Relaxed structures from a DFT study of interstitial N in BaTiO3 (R3m)

They can include metastable forms and reference structures, such as a clean host or a free molecule. Learned potentials proposed many of the starting structures, and made any amorphous part.

A periodic cell (Ba12NO36Ti12, charge +5), relaxed in HSE06 with forces of up to 0.11 eV/Å left:
61
Lattice="-5.6797 6.5584 -4.6628 2.8399 8.198 4.6628 5.6797 6.5584 -4.6628" pbc="T T T"
O -2.841 9.813 -6.913
Ba 0.075 9.844 -6.922
O 2.837 9.832 -6.891
O -1.367 12.331 -6.895
O 1.432 12.334 -6.92
O 0.039 14.775 -6.902
Ti 0.144 13.264 -5.86
Ti -2.759 8.254 -5.85
Ba 0.057 6.622 -4.658
Ba 2.828 11.539 -4.677
O -4.208 9.023 -4.554
O -1.404 9.034 -4.568
O 4.277 8.956 -4.646
O 1.403 9.057 -4.554
O -0.012 11.438 -4.56
Ba -2.775 11.545 -4.597
O 1.436 13.889 -4.603
O -1.412 14.005 -4.578
O -2.819 6.535 -4.509
O 4.246 13.943 -4.524
O 2.839 16.31 -4.526
O 1.514 18.83 -4.466
Ba 0.202 16.178 -4.275
Ti 5.687 9.685 -3.807
Ti 0.007 9.877 -3.642
Ti 2.988 14.769 -3.518
Ti 3.176 4.994 -3.375
Ti -2.797 5.124 -3.419
Ba 2.799 8.118 -2.356
O 4.087 10.553 -2.375
Ba 5.87 13.491 -2.424
Ba -2.74 8.239 -2.269
Ba -0.058 13.182 -2.339
O 4.283 15.593 -2.254
O -1.413 5.729 -2.244
O 1.388 5.691 -2.248
O 0.015 8.095 -2.215
O -1.619 10.656 -2.191
O 1.287 10.672 -2.227
O -2.872 13.035 -2.174
O 2.826 13.015 -2.198
O -1.384 15.613 -2.225
O 1.408 15.574 -2.129
O 6.145 10.845 -1.969
N 4.961 11.058 -1.669
Ti 0.097 6.557 -1.276
Ti 5.713 16.515 -1.297
Ti 2.411 11.552 -1.175
Ti -2.61 11.657 -0.988
O 4.612 11.753 -0.708
O 1.518 7.433 0.049
Ba -0.034 9.82 -0.004
O 2.883 9.883 0.026
Ba -2.781 14.776 -0.049
O 0.015 4.805 0.146
O -1.336 12.317 0.081
O 1.45 12.328 0.118
O 5.655 14.551 0.134
Ti 2.919 8.316 1.005
Ba 2.885 11.482 2.312
O 1.405 9.14 2.385

A periodic cell (Ba12NO36Ti12, charge +4, net moment 1 μB), relaxed in HSE06 with forces of up to 0.14 eV/Å left:
61
Lattice="-5.6797 6.5584 -4.6628 2.8399 8.198 4.6628 5.6797 6.5584 -4.6628" pbc="T T T"
O 2.832 9.743 -6.877
O 1.357 12.329 -6.873
O -1.385 12.357 -6.903
O 0.104 14.782 -6.937
O -2.79 9.851 -6.846
Ti 0.032 13.117 -5.942
Ti -2.675 8.339 -5.825
Ba 0.05 16.464 -4.676
O -2.826 6.515 -4.558
O -1.399 8.994 -4.56
O -4.203 9.053 -4.592
O 4.436 9.063 -4.583
Ba 2.705 11.368 -4.597
Ba -2.752 11.511 -4.64
O 0 11.459 -4.583
O 2.856 16.318 -4.553
O 1.445 18.882 -4.608
O 2.905 6.538 -4.54
O 1.361 9.036 -4.504
O 4.153 13.85 -4.517
O 1.426 13.969 -4.53
Ti 5.832 9.731 -3.568
Ti 0.078 9.972 -3.583
Ti 2.698 14.834 -3.525
Ba 3.201 8.418 -2.461
Ba 2.919 18.038 -2.359
Ba -2.859 8.207 -2.318
O -1.412 10.609 -2.25
O 1.411 10.646 -2.261
O -4.183 10.676 -2.269
O -2.822 13.063 -2.309
Ba 5.677 13.108 -2.256
Ba 0.038 13.151 -2.309
O -1.384 15.605 -2.294
O -1.546 5.647 -2.19
O 4.236 10.765 -2.178
O 2.81 13.081 -2.173
O 1.43 15.618 -2.233
O 4.316 15.554 -2.221
O 1.303 6.062 -2.081
O 0.143 7.951 -2.062
N 1.186 7.28 -1.578
Ti -2.775 11.497 -1.333
Ti 5.708 16.338 -1.328
Ti 2.871 11.533 -1.222
Ti -0.544 6.251 -0.887
O 1.305 7.347 -0.263
Ba 0.007 9.905 0.039
Ba -2.767 14.752 -0.046
Ba 2.881 14.758 -0.014
O -0.013 4.886 0.121
O 4.226 7.432 0.073
O 2.846 9.807 0.112
O -1.396 12.299 0.058
O 1.389 12.309 0.124
O 4.324 12.377 0.183
Ti -0.002 13.116 1.009
Ti 5.853 13.13 1.01
Ti 3.102 8.354 1.202
Ba 2.845 11.44 2.314
O 1.409 8.974 2.36

A periodic cell (Ba12NO36Ti12, charge +3), relaxed in HSE06 with forces of up to 0.12 eV/Å left:
61
Lattice="-5.6797 6.5584 -4.6628 2.8399 8.198 4.6628 5.6797 6.5584 -4.6628" pbc="T T T"
Ba -0.023 9.865 -6.957
O 2.837 9.848 -6.913
O -1.366 12.326 -6.859
O 1.439 12.303 -6.917
O -0.007 14.721 -6.938
O -2.83 9.759 -6.841
Ti -0.086 13.189 -5.914
Ba 0.03 6.609 -4.661
Ba -2.806 11.506 -4.656
O 2.835 6.477 -4.557
O -4.226 8.951 -4.602
O 4.22 8.962 -4.646
O 1.401 9.055 -4.574
Ba 2.805 11.541 -4.624
O -1.43 13.933 -4.572
O 4.224 13.981 -4.564
O 2.786 16.377 -4.58
O -2.828 6.513 -4.509
O -1.378 9.033 -4.528
O 0.009 11.434 -4.526
O 1.466 13.958 -4.54
O 1.417 18.858 -4.532
Ba 0.008 16.235 -4.305
Ti 5.671 9.655 -3.884
Ti 0.011 9.851 -3.616
Ti 2.846 14.784 -3.611
Ti -2.854 5.11 -3.384
Ba 5.679 13.466 -2.384
O -1.427 5.75 -2.258
Ba -2.806 8.228 -2.278
Ba 2.805 8.169 -2.346
O 4.624 10.626 -2.27
O 6.727 10.628 -2.276
Ba -0.002 13.126 -2.321
O 4.278 15.659 -2.252
O 1.378 5.767 -2.215
O 0.012 8.147 -2.212
O -1.538 10.673 -2.196
O 1.557 10.666 -2.206
O -2.904 13.033 -2.207
O 2.907 13.053 -2.209
O -1.377 15.549 -2.194
O 1.41 15.564 -2.177
N 5.677 11.026 -1.732
Ti 0.058 6.584 -1.267
Ti 5.642 16.508 -1.31
Ti 0.033 16.392 -1.207
Ti 2.655 11.642 -1.068
Ti -2.647 11.615 -1.043
Ba 0.004 9.863 -0.025
Ba 8.486 14.719 -0.03
O -0.008 4.781 0.06
O 1.458 7.398 0.081
O 2.902 9.779 0.082
O -1.413 12.313 0.068
O 1.422 12.301 0.061
O 4.263 12.284 0.123
Ti 5.675 13.087 1.009
Ti 2.821 8.238 1.068
Ba 2.861 11.489 2.272
O 1.394 9.089 2.373

A periodic cell (Ba12NO36Ti12, charge +2, net moment 1 μB), relaxed in HSE06:
61
Lattice="-5.6797 6.5584 -4.6628 2.8399 8.198 4.6628 5.6797 6.5584 -4.6628" pbc="T T T"
Ba -0.02 9.85 -6.961
O 2.849 9.836 -6.912
O 1.447 12.263 -6.915
O -0.002 14.628 -6.92
O -2.839 9.762 -6.848
O -1.387 12.286 -6.849
Ti -0.089 13.154 -5.902
Ba 0.026 6.607 -4.662
O 2.848 6.495 -4.554
O -4.246 8.978 -4.598
O 1.404 9.05 -4.567
O 4.24 8.994 -4.63
Ba -2.819 11.498 -4.639
Ba 2.818 11.531 -4.613
O -1.437 13.919 -4.563
O 4.217 13.984 -4.57
O 2.798 16.37 -4.555
O -2.843 6.507 -4.512
O -1.381 9.031 -4.527
O 0.011 11.423 -4.511
O 1.468 13.943 -4.533
O 1.427 18.873 -4.523
Ba 0.009 16.232 -4.372
Ti 5.674 9.763 -3.848
Ti 0.007 9.833 -3.607
Ti 2.842 14.779 -3.606
Ti -2.855 5.096 -3.388
Ba 5.679 13.435 -2.401
O -1.429 5.758 -2.279
Ba -2.845 8.245 -2.28
Ba 2.841 8.198 -2.339
O 4.559 10.586 -2.295
O 6.795 10.586 -2.298
Ba -0.002 13.125 -2.312
O 1.38 5.789 -2.228
O 0.008 8.167 -2.216
O -1.539 10.672 -2.197
O 1.558 10.669 -2.204
O -2.889 13.052 -2.205
O 2.893 13.07 -2.207
O -1.386 15.554 -2.196
O 1.4 15.569 -2.172
O 4.285 15.66 -2.236
N 5.679 11.067 -1.719
Ti 0.062 6.588 -1.275
Ti 5.659 16.493 -1.294
Ti 0.012 16.398 -1.22
Ti -2.678 11.615 -1.069
Ti 2.689 11.632 -1.091
O -0.007 4.831 -0.009
Ba 0 9.87 -0.022
O 1.439 12.29 0.047
Ba 8.492 14.749 -0.011
O 1.455 7.401 0.074
O 2.891 9.773 0.102
O -1.426 12.299 0.057
O 4.26 12.307 0.135
Ti 5.686 13.1 1.015
Ti 2.824 8.235 1.076
Ba 2.86 11.49 2.272
O 1.405 9.087 2.388

A periodic cell (Ba12NO36Ti12, charge +1, net moment 2 μB), relaxed in HSE06:
61
Lattice="-5.6797 6.5584 -4.6628 2.8399 8.198 4.6628 5.6797 6.5584 -4.6628" pbc="T T T"
Ba -0.01 9.845 -6.999
O -2.819 9.793 -6.908
O 2.841 9.795 -6.883
O -1.351 12.341 -6.894
O 1.428 12.306 -6.927
O 0.053 14.728 -6.923
O 1.454 17.205 -6.925
Ti -0.063 13.209 -5.929
Ba -0.007 6.62 -4.653
Ba -2.781 11.504 -4.708
Ba 2.783 11.5 -4.73
O -2.838 6.514 -4.552
O 2.836 6.501 -4.559
O -4.161 8.973 -4.622
O -1.35 9.045 -4.553
O 4.381 9.027 -4.574
O 1.47 13.947 -4.552
O 1.42 9.055 -4.535
O 0.015 11.441 -4.547
O 4.237 13.912 -4.519
O 2.852 16.332 -4.545
Ba 0.124 16.361 -4.549
Ti 5.857 9.799 -3.758
Ti 0.002 9.857 -3.605
Ti 2.851 14.734 -3.592
Ti -2.993 5.005 -3.531
N 4.408 10.899 -2.635
Ba 2.759 8.1 -2.38
Ba -0.071 13.144 -2.362
O 1.405 5.756 -2.27
Ba -2.794 8.2 -2.323
Ba 5.742 13.207 -2.344
O -1.379 5.758 -2.22
O 0.01 8.149 -2.203
O -1.458 10.68 -2.221
O 1.423 10.72 -2.174
O -2.837 13.062 -2.229
O 2.805 13.09 -2.17
O -1.359 15.584 -2.236
O 1.413 15.581 -2.22
O 4.302 15.596 -2.21
O 4.008 10.285 -1.654
Ti 0.009 6.52 -1.286
Ti -2.86 11.47 -1.304
Ti 0.01 16.386 -1.29
Ti 5.672 16.411 -1.275
Ti 2.541 11.655 -1.063
O 0.153 4.839 -0.016
O 4.26 7.433 0.043
Ba -0.06 9.815 0.004
Ba 8.481 14.739 -0.022
O 1.471 7.385 0.106
O -1.398 12.328 0.116
O 1.371 12.329 0.12
O 4.262 12.306 0.09
O 7.055 12.298 0.085
O 2.689 9.822 0.255
Ti 5.638 13.086 1.022
Ti 2.8 8.237 1.057
Ba 2.823 11.481 2.32
O 1.382 9.007 2.47

A periodic cell (Ba12NO36Ti12, charge -1), relaxed in HSE06 with forces of up to 0.14 eV/Å left:
61
Lattice="-5.6797 6.5584 -4.6628 2.8399 8.198 4.6628 5.6797 6.5584 -4.6628" pbc="T T T"
O -2.825 9.789 -6.888
O 2.835 9.796 -6.896
O -1.377 12.304 -6.891
O 1.396 12.278 -6.906
O 0.049 14.662 -6.922
O 1.446 17.201 -6.928
Ti -0.001 13.102 -5.966
Ti -2.839 8.253 -5.865
Ba -0.019 6.594 -4.67
Ba -2.833 11.466 -4.663
Ba 2.829 11.492 -4.702
O -2.841 6.472 -4.554
O 2.865 6.56 -4.572
O -4.228 8.966 -4.627
O -1.419 9.006 -4.582
O 1.385 9.04 -4.574
O 4.323 9.004 -4.633
O -0.018 11.424 -4.569
O 1.463 13.925 -4.56
O -1.443 13.95 -4.577
O 2.827 16.342 -4.551
O 4.219 13.947 -4.548
Ba 0.071 16.292 -4.544
Ti 5.62 9.825 -3.627
Ti 0.06 9.86 -3.561
Ti 2.829 14.732 -3.587
N 4.119 10.482 -2.535
Ba -2.828 8.185 -2.361
Ba 5.735 13.225 -2.403
Ba 2.801 8.164 -2.34
O 1.309 10.647 -2.267
Ba -0.024 13.115 -2.341
O -1.4 15.569 -2.259
Ba 2.826 18.018 -2.336
O -1.362 5.735 -2.247
O 1.442 5.817 -2.17
O -0.019 8.154 -2.232
O -1.502 10.667 -2.225
O -2.854 13.063 -2.226
O 2.803 13.068 -2.234
O 1.403 15.57 -2.22
O 4.299 15.587 -2.231
O 4.6 11.223 -1.468
Ti 0.012 6.513 -1.267
Ti -2.898 11.447 -1.297
Ti 5.688 16.393 -1.279
Ti 2.787 11.504 -1.232
O 0.064 4.89 0.017
Ba -0.025 9.819 -0.036
Ba -2.828 14.738 -0.039
O 1.471 7.427 0.113
O 2.84 9.807 0.073
O -1.404 12.3 0.118
O 1.36 12.264 0.062
O 7.016 12.303 0.084
O 4.158 12.517 0.342
Ti 2.875 8.227 1.046
Ti -0.026 13.085 1.048
Ti 5.659 13.145 1.063
Ba 2.843 11.463 2.335
O 1.391 9.052 2.415

A periodic cell (Ba12NO36Ti12, net moment 1 μB), relaxed in HSE06 with forces of up to 0.18 eV/Å left:
61
Lattice="-5.6797 6.5584 -4.6628 2.8399 8.198 4.6628 5.6797 6.5584 -4.6628" pbc="T T T"
O -2.815 9.785 -6.878
O 2.835 9.798 -6.896
O -1.372 12.317 -6.893
O 1.399 12.307 -6.912
O 0.016 14.708 -6.91
O 1.442 17.193 -6.919
Ti -0.01 13.124 -5.969
Ba -0.004 6.586 -4.673
Ba -2.82 11.472 -4.669
Ba 2.807 11.492 -4.732
O -2.833 6.479 -4.555
O 2.861 6.55 -4.563
O -4.235 8.967 -4.608
O -1.402 9.013 -4.57
O 4.337 8.982 -4.647
O 1.39 9.053 -4.557
O -0.016 11.437 -4.574
O 1.469 13.936 -4.555
O 4.231 13.931 -4.546
Ba 0.094 16.307 -4.536
O 2.839 16.334 -4.546
Ti 5.717 9.77 -3.7
Ti 0.03 9.874 -3.586
Ti 2.85 14.734 -3.597
N 4.074 10.477 -2.518
Ba 2.788 8.14 -2.353
Ba -2.821 8.186 -2.359
Ba 5.756 13.239 -2.38
Ba -0.045 13.114 -2.346
O -1.383 15.58 -2.253
Ba 2.838 18.028 -2.34
O -1.365 5.73 -2.233
O -0.017 8.138 -2.222
O -1.506 10.666 -2.228
O 1.284 10.663 -2.242
O 2.805 13.046 -2.23
O -2.855 13.064 -2.232
O 1.406 15.571 -2.214
O 4.301 15.581 -2.226
O 1.427 5.796 -2.148
O 4.549 11.171 -1.532
Ti 0 6.544 -1.28
Ti -2.894 11.446 -1.309
Ti 5.703 16.399 -1.283
Ti 2.686 11.528 -1.21
Ti 0.03 16.42 -1.243
Ba -0.039 9.832 -0.027
Ba -2.836 14.724 -0.044
O 0.024 4.845 0.099
O 1.47 7.42 0.113
O 4.239 7.397 0.078
O 2.843 9.808 0.06
O -1.399 12.311 0.123
O 1.369 12.266 0.064
O 7.024 12.294 0.081
O 4.188 12.493 0.326
Ti 2.865 8.229 1.03
Ti -0.047 13.11 1.055
Ti 5.666 13.134 1.062
Ba 2.846 11.469 2.31
O 1.394 9.052 2.401

A periodic cell (Ba12NO36Ti12, charge +1), relaxed in HSE06 with forces of up to 0.22 eV/Å left:
61
Lattice="-5.6797 6.5584 -4.6628 2.8399 8.198 4.6628 5.6797 6.5584 -4.6628" pbc="T T T"
Ba 0.052 9.808 -6.942
O -1.422 12.322 -6.892
O 1.356 12.343 -6.919
O -0.04 14.701 -6.885
O 1.448 17.214 -6.942
O -2.887 9.884 -6.78
Ti 0.087 13.148 -5.885
Ba 2.821 11.486 -4.716
O 4.224 13.919 -4.668
Ba -0.042 16.303 -4.682
O -2.84 6.601 -4.647
O 2.702 6.903 -4.591
O -1.398 9.028 -4.587
O 4.283 9.089 -4.628
O 1.341 9.154 -4.631
O -0.057 11.482 -4.581
O 1.405 13.92 -4.597
O 2.879 16.27 -4.62
O 1.549 18.389 -4.48
Ti -0.05 9.851 -3.653
Ti 5.649 9.85 -3.633
Ti 2.804 14.828 -3.574
Ti 2.802 4.92 -3.007
Ba 5.595 13.141 -2.532
Ba -2.878 8.196 -2.38
Ba -0.03 13.122 -2.351
Ba -0.065 3.245 -2.292
O -2.838 3.385 -2.345
O -1.4 5.798 -2.28
O 1.346 5.766 -2.263
O -0.007 8.177 -2.268
Ba 2.822 8.239 -2.342
O -1.447 10.649 -2.266
O 1.407 10.672 -2.268
O 4.185 10.651 -2.271
O 1.388 15.59 -2.298
O 4.231 15.595 -2.318
O 2.839 13.049 -2.233
O -2.876 13.059 -2.214
O -1.404 15.617 -2.226
Ti 2.743 11.417 -1.366
Ti -0.143 6.645 -1.273
Ti -2.842 11.438 -1.347
Ti -0.047 16.264 -1.177
Ti 5.659 16.301 -1.188
N 6.352 12.833 -0.124
Ba -0.027 9.832 -0.003
O 4.937 12.362 0.002
Ba 8.457 14.739 0.004
Ba 2.845 14.754 -0.03
O 1.355 2.442 0.097
O -0.002 4.871 0.066
Ba 2.807 4.944 0.106
O 4.174 7.42 0.129
O 1.452 7.451 0.068
O 2.857 9.879 0.1
O -1.341 12.324 0.052
O 1.478 12.336 0.073
Ti 2.798 8.238 1.044
Ti 0.016 12.99 1.081
O 1.372 9.052 2.409

A periodic cell (Ba12NO36Ti12, charge +5), relaxed in DD-RSH-CAM:
61
Lattice="-5.6797 6.5584 -4.6628 2.8399 8.198 4.6628 5.6797 6.5584 -4.6628" pbc="T T T"
O -2.827 9.821 -6.909
Ba 0.084 9.842 -6.912
O 2.842 9.835 -6.89
O -1.345 12.332 -6.883
O 1.446 12.344 -6.919
O 0.044 14.768 -6.92
Ti 0.156 13.272 -5.872
Ti -2.758 8.26 -5.841
Ba 0.063 6.626 -4.656
O 4.274 8.949 -4.659
Ba 2.829 11.554 -4.683
O -4.215 9.024 -4.561
O -1.402 9.042 -4.562
O 1.404 9.064 -4.554
O -0.007 11.433 -4.552
Ba -2.773 11.555 -4.586
O 1.435 13.903 -4.611
O -2.816 6.539 -4.507
O 4.245 13.941 -4.505
O 2.852 16.305 -4.502
O 1.517 18.814 -4.463
Ba 0.219 16.195 -4.273
Ti 5.68 9.674 -3.824
Ti 0.018 9.88 -3.643
Ti 2.994 14.767 -3.507
Ti -2.794 5.124 -3.429
Ti 3.2 4.983 -3.349
Ba 2.791 8.108 -2.362
O 4.055 10.536 -2.399
Ba -0.066 13.2 -2.351
Ba 5.885 13.485 -2.406
Ba -2.725 8.245 -2.267
O -1.407 5.731 -2.248
O 1.393 5.697 -2.22
O 0.018 8.084 -2.204
O -1.625 10.662 -2.172
O 1.27 10.675 -2.23
O -2.865 13.027 -2.151
O 2.805 13.01 -2.199
O -1.377 15.626 -2.233
O 4.292 15.589 -2.245
O 1.403 15.588 -2.12
O 6.092 10.825 -1.992
N 4.92 11.034 -1.701
Ti 0.089 6.549 -1.274
Ti 5.722 16.526 -1.308
Ti 2.395 11.55 -1.183
Ti -2.598 11.662 -0.972
O 4.587 11.722 -0.752
Ba -2.777 14.776 -0.057
Ba -0.035 9.808 -0.003
O 2.864 9.889 0.015
O 0.007 4.786 0.137
O 1.523 7.438 0.065
O 4.266 7.469 0.079
O -1.328 12.328 0.096
O 1.442 12.331 0.105
O 5.658 14.514 0.16
Ti 2.917 8.333 0.987
Ba 2.895 11.489 2.297
O 1.405 9.146 2.387

A periodic cell (Ba12NO36Ti12, charge +4, net moment 1 μB), relaxed in DD-RSH-CAM with forces of up to 0.17 eV/Å left:
61
Lattice="-5.6797 6.5584 -4.6628 2.8399 8.198 4.6628 5.6797 6.5584 -4.6628" pbc="T T T"
O 2.842 9.722 -6.866
O 1.351 12.337 -6.869
O -1.384 12.363 -6.908
O 0.106 14.787 -6.943
O -2.771 9.846 -6.849
Ti 0.028 13.123 -5.949
Ti -2.665 8.344 -5.832
O -1.403 9.006 -4.563
O -4.195 9.056 -4.598
O 4.449 9.058 -4.576
Ba 2.7 11.351 -4.6
Ba -2.759 11.525 -4.646
O -0.006 11.473 -4.588
O 1.458 18.881 -4.613
O -2.815 6.504 -4.549
O 2.92 6.538 -4.547
O 1.34 9.048 -4.483
O 4.14 13.829 -4.517
O 1.42 13.97 -4.532
O 2.861 16.3 -4.545
Ti 5.839 9.727 -3.578
Ti 0.053 9.991 -3.596
Ti 2.697 14.817 -3.528
Ba 3.195 8.412 -2.468
Ba 2.936 18.036 -2.362
Ba -2.858 8.21 -2.318
O -1.413 10.618 -2.253
O -4.174 10.681 -2.271
O 1.404 10.657 -2.258
O -2.812 13.059 -2.303
Ba 5.666 13.095 -2.259
Ba 0.034 13.158 -2.309
O -1.376 15.611 -2.293
O -1.55 5.638 -2.187
O 4.215 10.765 -2.164
O 2.8 13.078 -2.165
O 4.33 15.547 -2.217
O 1.437 15.618 -2.237
O 1.29 6.083 -2.072
O 0.13 7.946 -2.047
N 1.166 7.288 -1.571
Ti -2.778 11.505 -1.331
Ti 5.723 16.316 -1.334
Ti 2.838 11.521 -1.236
Ti -0.552 6.242 -0.889
O 1.283 7.348 -0.272
Ba 0 9.906 0.041
Ba 5.726 9.909 -0.024
Ba -2.756 14.75 -0.044
Ba 2.889 14.761 -0.015
O -0.022 4.879 0.12
O 4.215 7.442 0.071
O 2.844 9.807 0.118
O -1.38 12.3 0.062
O 1.393 12.308 0.131
O 4.35 12.392 0.199
Ti 0.009 13.117 1.013
Ti 5.869 13.127 0.997
Ti 3.107 8.364 1.208
Ba 2.852 11.444 2.306
O 1.419 8.969 2.359

A periodic cell (Ba12NO36Ti12, charge +3), relaxed in DD-RSH-CAM:
61
Lattice="-5.6797 6.5584 -4.6628 2.8399 8.198 4.6628 5.6797 6.5584 -4.6628" pbc="T T T"
Ba -0.025 9.864 -6.952
O 2.838 9.851 -6.912
O -1.354 12.325 -6.854
O 1.444 12.306 -6.916
O -0.008 14.708 -6.947
O -2.832 9.755 -6.841
Ti -0.073 13.19 -5.926
Ba 0.03 6.616 -4.666
O 4.222 8.96 -4.651
Ba -2.803 11.507 -4.66
O -4.234 8.951 -4.608
O 1.402 9.06 -4.571
Ba 2.801 11.552 -4.62
O -1.428 13.938 -4.577
O 4.216 13.987 -4.552
O 2.79 16.38 -4.569
O -2.828 6.514 -4.506
O 2.835 6.459 -4.546
O -1.374 9.04 -4.523
O 0.012 11.427 -4.518
O 1.472 13.973 -4.534
O 1.411 18.851 -4.53
Ba 0.007 16.241 -4.302
Ti 5.669 9.653 -3.898
Ti 0.014 9.848 -3.62
Ti 2.846 14.796 -3.602
Ti -2.853 5.11 -3.388
Ba 5.679 13.465 -2.378
O -1.432 5.757 -2.258
Ba -2.803 8.232 -2.278
Ba 2.804 8.165 -2.348
O 4.632 10.616 -2.284
O 6.714 10.616 -2.291
Ba -0.003 13.129 -2.328
O 1.364 5.77 -2.212
O 0.01 8.143 -2.211
O -1.542 10.678 -2.183
O 1.564 10.674 -2.196
O -2.9 13.028 -2.197
O 2.902 13.052 -2.197
O -1.372 15.551 -2.196
O 1.402 15.572 -2.173
O 4.286 15.665 -2.245
N 5.676 11.007 -1.757
Ti 0.048 6.585 -1.273
Ti 5.654 16.517 -1.317
Ti 0.023 16.393 -1.205
Ti 2.654 11.648 -1.061
Ti -2.642 11.619 -1.034
O -0.012 4.765 0.048
Ba 0.005 9.857 -0.026
Ba 8.485 14.715 -0.035
O 1.458 7.394 0.085
O 2.896 9.772 0.091
O -1.412 12.317 0.074
O 1.422 12.306 0.062
O 4.267 12.279 0.12
Ti 5.674 13.083 1.011
Ti 2.825 8.23 1.054
Ba 2.863 11.49 2.261
O 1.389 9.091 2.374

A periodic cell (Ba12NO36Ti12, charge +2, net moment 1 μB), relaxed in DD-RSH-CAM with forces of up to 0.13 eV/Å left:
61
Lattice="-5.6797 6.5584 -4.6628 2.8399 8.198 4.6628 5.6797 6.5584 -4.6628" pbc="T T T"
Ba -0.019 9.848 -6.956
O 2.85 9.839 -6.911
O 1.448 12.265 -6.911
O -0.004 14.609 -6.916
O -2.839 9.754 -6.849
O -1.383 12.281 -6.846
Ti -0.086 13.146 -5.907
Ba 0.028 6.612 -4.667
O -4.253 8.978 -4.609
O 4.242 8.993 -4.64
O 1.402 9.052 -4.561
Ba -2.815 11.498 -4.639
Ba 2.813 11.536 -4.611
O -1.443 13.921 -4.561
O 4.212 13.989 -4.562
O -2.846 6.506 -4.504
O 2.851 6.479 -4.549
O -1.377 9.035 -4.523
O 0.011 11.416 -4.502
O 1.473 13.951 -4.525
O 2.8 16.371 -4.548
O 1.426 18.869 -4.525
Ba 0.009 16.233 -4.377
Ti 5.672 9.771 -3.864
Ti 0.008 9.828 -3.609
Ti 2.843 14.785 -3.604
Ti -2.856 5.099 -3.386
Ba 5.678 13.436 -2.399
O -1.43 5.766 -2.279
Ba -2.848 8.249 -2.28
Ba 2.845 8.196 -2.343
O 4.569 10.578 -2.316
O 6.781 10.575 -2.319
Ba -0.003 13.126 -2.315
O 1.373 5.793 -2.23
O 0.009 8.164 -2.215
O -1.546 10.678 -2.181
O 1.566 10.677 -2.192
O -2.886 13.049 -2.193
O 2.89 13.068 -2.197
O -1.378 15.556 -2.198
O 1.393 15.574 -2.171
O 4.293 15.663 -2.231
N 5.678 11.054 -1.742
Ti 0.058 6.584 -1.283
Ti 5.667 16.503 -1.3
Ti 0.006 16.398 -1.22
Ti -2.669 11.622 -1.057
Ti 2.682 11.641 -1.083
O -0.009 4.826 -0.026
Ba 0.001 9.868 -0.023
Ba 8.491 14.754 -0.013
O 1.461 7.402 0.078
O 2.888 9.768 0.107
O -1.426 12.308 0.065
O 1.44 12.297 0.053
O 4.264 12.304 0.132
Ti 5.688 13.094 1.011
Ti 2.826 8.233 1.071
Ba 2.862 11.488 2.266
O 1.396 9.088 2.389

A periodic cell (Ba12NO36Ti12, charge +1, net moment 2 μB), relaxed in DD-RSH-CAM with forces of up to 0.17 eV/Å left:
61
Lattice="-5.6797 6.5584 -4.6628 2.8399 8.198 4.6628 5.6797 6.5584 -4.6628" pbc="T T T"
O -2.82 9.786 -6.911
O 2.836 9.787 -6.875
O -1.339 12.347 -6.889
O 1.43 12.309 -6.925
O 0.058 14.724 -6.921
O 1.465 17.204 -6.933
Ti -0.053 13.209 -5.935
Ba -0.009 6.625 -4.654
Ba -2.771 11.506 -4.714
Ba 2.785 11.501 -4.734
O 2.836 6.497 -4.558
O -4.153 8.972 -4.63
O 4.401 9.028 -4.577
Ba 0.118 16.36 -4.558
O -2.842 6.508 -4.55
O -1.341 9.048 -4.55
O 1.42 9.058 -4.525
O 0.019 11.434 -4.542
O 1.471 13.949 -4.549
O 4.226 13.916 -4.509
O 2.846 16.326 -4.544
Ti 5.871 9.799 -3.768
Ti 0.005 9.859 -3.604
Ti 2.845 14.737 -3.593
Ti -2.993 5.003 -3.536
N 4.426 10.887 -2.64
Ba 2.768 8.105 -2.38
Ba -0.076 13.146 -2.367
O 1.409 5.759 -2.27
Ba -2.787 8.199 -2.326
Ba 5.743 13.212 -2.348
Ba 2.828 18.043 -2.339
O -1.37 5.761 -2.214
O 0.014 8.139 -2.197
O -1.464 10.682 -2.216
O 1.412 10.727 -2.162
O -2.839 13.057 -2.227
O 2.797 13.077 -2.162
O -1.357 15.587 -2.238
O 1.405 15.582 -2.221
O 4.302 15.598 -2.205
O 3.991 10.32 -1.658
Ti 0.018 6.514 -1.288
Ti -2.862 11.47 -1.309
Ti 0.004 16.388 -1.294
Ti 5.668 16.409 -1.277
Ti 2.525 11.659 -1.057
O 0.164 4.833 -0.023
O 4.256 7.436 0.045
Ba -0.066 9.809 0.006
Ba 8.479 14.736 -0.026
O 1.476 7.384 0.108
O -1.399 12.332 0.122
O 1.361 12.328 0.128
O 4.254 12.316 0.1
O 7.042 12.298 0.082
O 2.691 9.814 0.253
Ti 5.631 13.086 1.018
Ti 2.801 8.235 1.052
Ba 2.817 11.477 2.316
O 1.372 9.008 2.47
